WC predicts that ordered AlAs0.5Sb0.5 in R3m has an elastic stiffness coefficient c13 of 33.13 GPa, an elastic stiffness coefficient c33 of 121.8 GPa and an elastic stiffness coefficient c44 of 29.83 GPa.
LDA gives elpasolite Cs2LiYCl6 in Fm-3m (at 6 GPa) a theoretical minimum vertical band gap of 4.526 eV. In the lab, Cs2LiYCl6 (Fm-3m) at ambient pressure shows a band gap of 7.5 eV (estimate from optical spectroscopy).
PBE0@PBE predicts that ordered Rb0.4K0.6Cl in C2/m (+2% (001) biaxial strain, out-of-plane dimension fixed) has a theoretical minimum vertical band gap of 7.210 eV.
PBEsol+D3 gives antifluorite Li2S in Fm-3m a theoretical energy band gap of 3.64 eV.
SevenNet-l3i5 (machine-learned potential) gives a freestanding sheet of InOCl (+2.4% equibiaxial in-plane strain) (remark: without LO-TO splitting) a highest phonon wavenumber at q = 0 (without LO–TO splitting) of 517 cm⁻¹.
WC predicts that rutile TiO2 (uniaxial [001] strain of +1.5%) has a mean atomic volume of 10.4 Å³ per atom. In experiments on unstrained TiO2 (P42/mnm), the volume is 10.41 Å³/atom (diffraction).
r2SCAN gives LiAgTaNbO6 in R3 an effective mass of electrons of 1.36 m_e.
PBEsol gives 10H-ZnS an effective mass of electrons of 0.17 m_e. When ZnS (phase not stated) is measured, the electron mass is 0.28 m_e (at Γ).
LDA predicts that SiO2 in C2 has a theoretical minimum vertical band gap of 5.681 eV. When SiO2 (P42/mnm) is measured, the optical gap is 8.75 eV (single crystal, 290 K, optical absorption threshold).
SevenNet-l3i5 (machine-learned potential) gives KInS2 in R-3m a mean atomic volume of 24.6 Å³ per atom. Experiment gives KInS2 (C2/c) a volume of 27.91 Å³/atom (diffraction).
PBEsol predicts that gamma-Nb4N3 ((100) biaxial strain, ε = +3%) has a theoretical energy band gap of 0.00 eV. As measured, unstrained Nb4N3 (tetragonal, I4/mmm) has a band gap of 0 eV (a metal, no gap).
PBE gives ordered Sn0.375Si0.125Ge0.5 in Cm ((001) biaxial strain, ε = +0.5%) a strain energy Es of 0.289 meV per atom and an average of the two in-plane principal stresses (tension taken as positive) of 0.465 GPa.
PET-MAD-S 1.6 (machine-learned potential) predicts that Y4IrCuZn2 in R-3m has an elastic stiffness coefficient c44 of 33.00 GPa, a Poisson's ratio (Hill) of 0.294, a polycrystalline longitudinal elastic wave velocity vl of 4.090 km s⁻¹, a vt (polycrystal) of 2.208 km s⁻¹ and an elastic Debye temperature θD of 264.9 K.
PBE gives SnTiO4 in Cmmm a mean atomic volume of 11.7 Å³ per atom.
PBE predicts that pyrite-type PdS2 in Pa-3 has a calculated density of 5.365 g/cm³, an average nearest-neighbor distance of 2.203 angstrom, a lattice parameter a of 5.955 angstrom and an average distance from the S site to its 4 nearest neighbors of 2.407 angstrom. Measurements on PdS2 (Pbca) find a density of 4.91 g/cm³.
BLYP gives RuPdGeSi in P21 (remark: doubtful: this method may have relaxed the cell to another structure than the given one) a mean atomic volume of 16.5 Å³ per atom.